Calculated properties

C2H12Ga2N2 (P2_1/c), at p = 1.5 GPa by HSE12s → calculated minimum direct energy gap 6.030 eV
wolframite indium orthoniobate, [100] axis strained uniaxially by +1.6% by HSE06 → calculated minimum direct energy gap 4.930 eV
Al6Ge5 (R-3c) by vdW-DF-cx → calculated minimum direct energy gap 0.757 eV
chalcopyrite-type CuPN2 by HSE06 → calculated minimum direct energy gap 3.759 eV, median optical transition energy E_med 10.14 eV
hexagonal zinc telluride (P6_3mc), (11-20) in-plane biaxial strain of +1.5% by HSEsol → calculated minimum direct energy gap 1.854 eV [experiment: ZnTe (P63mc): band gap = 2.3 eV (nanostructure, micro-photoluminescence of single nanowires at room temperature)]
bismuth orthoniobate (Cmc2_1), ε = +2% along [100], all other strain components zero by HSE06 → calculated minimum direct energy gap 3.989 eV, strain energy 5.388 meV atom⁻¹, uniaxial stress (+ tensile, − compressive) 6.536 GPa [experiment: unstrained BiNbO4 (P-1): band gap = 3.36 eV (powder, diffuse reflectance)]
MgZnSSe (Pm), (001) in-plane biaxial strain of +0.8% by HSE06 → calculated minimum direct energy gap 3.156 eV
ordered GaSe0.75S0.25 (P6_3mc), [1-100] axis strained uniaxially by -2.4% by LDA → calculated minimum direct energy gap 1.063 eV
Nb3TeI7 (P3m1), ε = +1.6% along [11-20], all other strain components zero by r2SCAN+D3(BJ) → calculated minimum direct energy gap 0.622 eV
rhombohedral cadmium metatitanate, at p = 6 GPa by GW (G₀W₀@PBE) → calculated minimum direct energy gap 4.611 eV [experiment: CdTiO3 (R-3): band gap = 4.0 eV (film, 151.04 nm, UV-Vis transmission)]
magnesium monosulfide (P6_3mc) by GLLB-SC → calculated minimum direct energy gap 6.353 eV
ScBiIn2O6 (P-6m2) by HSE06 → calculated minimum direct energy gap 3.359 eV
GaAl2As3 (P3m1) by HSE06@PBE → calculated minimum direct energy gap 1.870 eV
MgPb3Hg2Te6 (C2) by GLLB-SC → calculated minimum direct energy gap 1.610 eV
ScPb2TaO6 (P4/mbm), [100] axis strained uniaxially by -3% by sX-LDA → calculated minimum direct energy gap 2.371 eV
C4S6 (P2_1/c) by rVV10 → calculated minimum direct energy gap 1.535 eV
ZrRuCoGa (F-43m) by HSE06 (remark: doubtful) → calculated minimum direct energy gap 0.373 eV
Rb3VSeTe3 (R3m), on the lattice of Rb3NbSeTe3 by DD-PBE0 → calculated minimum direct energy gap 1.857 eV
Pb7S3SeTe3 (R3m) by TM → calculated minimum direct energy gap 0.407 eV
C18H12N2S2 (P-1), at p = 2 GPa by HSE06+D3(BJ) → calculated minimum direct energy gap 1.117 eV
Ca2HgO2I2 (C2/m), using the Ca2HgO2Br2 cell parameters by MGGAC → calculated minimum direct energy gap 3.807 eV
Hf2Zr2S7Se (P3m1), ε = +2% along [0001], all other strain components zero by HSE12 → calculated minimum direct energy gap 2.141 eV
TlLuTe2 (P63/mmc) by HSE06 → calculated minimum direct energy gap 2.420 eV, shear modulus (VRH average) 19.35 GPa, isotropic Young's modulus in the Voigt–Reuss–Hill (VRH) scheme 48.50 GPa, elastic constant C11 56.75 GPa, elastic constant C12 19.39 GPa, elastic constant C13 20.67 GPa
Pb2HfZrO6 (P4/mmm) by GW (G₀W₀@r2SCAN) → calculated minimum direct energy gap 2.961 eV
MgAg2ZrSe4 (I-4) by HSE06 → calculated minimum direct energy gap 2.975 eV, directionally averaged hole effective mass (harmonic mean) 1.107 m0
YAlGaN3 (Imm2), using the YScGaN3 cell parameters by HSE06 → calculated minimum direct energy gap 2.012 eV
Ba9Te2SeC9 (P-62m) by HSE06 → calculated minimum direct energy gap 1.640 eV
In2Al3PAs4 (Imm2), (001) in-plane biaxial strain of +2% by r2SCAN+D3(BJ) → calculated minimum direct energy gap 1.533 eV
cesium silicofluoride (Fm-3m), (111) biaxial strain, ε∥ = +2%, ε⊥ = 0 by evGW0@PBEsol → calculated minimum direct energy gap 11.30 eV
Y2Si2O7 (P21/m), -0.5% biaxial strain in the (010) plane by PBEsol → calculated minimum direct energy gap 5.317 eV
C28H22O2S4 (P2_1/c), at p = 2 GPa by HSE06+D3(BJ) → calculated minimum direct energy gap 1.902 eV, directionally averaged hole effective mass (harmonic mean) 1.227 m0
barium nickel trioxide (P6_3mc), (0001) in-plane biaxial strain of +1.5% by DSH → calculated minimum direct energy gap 4.072 eV